When 3R-MoS2 is calculated with optB88-vdW, the calculated smallest valence-to-conduction band gap at the same k-point is 1.655 eV. We ran RPBE on ordered Ga0.4Al0.6Sb in C2 and found that its calculated smallest valence-to-conduction band gap at the same k-point is 1.031 eV. We ran optB88-vdW on ordered In0.8Ga0.2Sb (100) in I-4m2 (7.0 Å thick film) and found that its calculated smallest valence-to-conduction band gap at the same k-point is 0.238 eV. Experimentally, bulk In0.8Ga0.2Sb (alloy, F-43m) has a band gap of 0.23 eV (polycrystal, 300 K, electrical and optical). When wurtzite ZnSe (10-10) in P63mc (10.5 Å thick film) is calculated with DFT-PBEsol, the calculated smallest valence-to-conduction band gap at the same k-point is 1.620 eV. As measured, bulk ZnSe (wurtzite, P63mc) has a band gap of 2.79 eV (0 K). We ran r2SCAN+rVV10 on a sheet of Sb2SSeTe in P21/m (1 layer) and found that its calculated smallest valence-to-conduction band gap at the same k-point is 1.028 eV. When Cd2AsBr (11-20) in P3m1 (9.0 Å thick film) is calculated with hybrid DFT (HSE06), the calculated smallest valence-to-conduction band gap at the same k-point is 1.519 eV. When a sheet of WTe2 in R3m (4 layers) is calculated with DFT-PBE, the calculated smallest valence-to-conduction band gap at the same k-point is 0.838 eV. When Ga3PAs2 (100) in Imm2 (4.0 Å thick film) is calculated with HSE06@PBE, the calculated smallest valence-to-conduction band gap at the same k-point is 2.468 eV. We ran hybrid DFT (HSE06) on the (010) surface of chalcostibite CuSbS2 in Pnma (9.6 Å film) and found that its calculated smallest valence-to-conduction band gap at the same k-point is 1.857 eV. In the lab, bulk CuSbS2 (Pnma) shows a smallest direct gap of 1.6 eV (300 K, optical absorption). We ran PBE+D3(BJ) on antifluorite Rb2Se (111) (13.8 Å thick film) and found that its calculated smallest valence-to-conduction band gap at the same k-point is 1.880 eV. When InS in Pnnm is calculated with hybrid DFT (HSE06), the calculated smallest valence-to-conduction band gap at the same k-point is 2.511 eV. In the lab, it shows a smallest direct gap of 2.58 eV (orthorhombic, single crystal, 10 K, optical absorption). We ran DFT-PBEsol on scheelite SrWO4 (001) (5.9 Å thick film) and found that its calculated smallest valence-to-conduction band gap at the same k-point is 4.469 eV. We ran DFT-PBE on InSb (110) (6.9 Å thick film) (remark: doubtful: the gap is so narrow that the bands may be crossed or inverted) and found that its calculated smallest valence-to-conduction band gap at the same k-point is 0.829 eV. As measured, bulk InSb (zincblende, F-43m) has a band gap of 0.17 eV (300 K). When the (110) surface of Sc3InAlN5 in I4mm (8.8 Å film) is calculated with RPBE, the calculated smallest valence-to-conduction band gap at the same k-point is 1.017 eV. When a sheet of As2S3 in P-1 (1 layer) is calculated with HSE06@PBE, the calculated smallest valence-to-conduction band gap at the same k-point is 3.160 eV. Experimentally, bulk As2S3 (phase not stated) has a smallest direct gap of 2.9 eV (single crystal, optical absorption and reflectivity). When MoSTe in R3m is calculated with HSEsol, the calculated smallest valence-to-conduction band gap at the same k-point is 1.993 eV.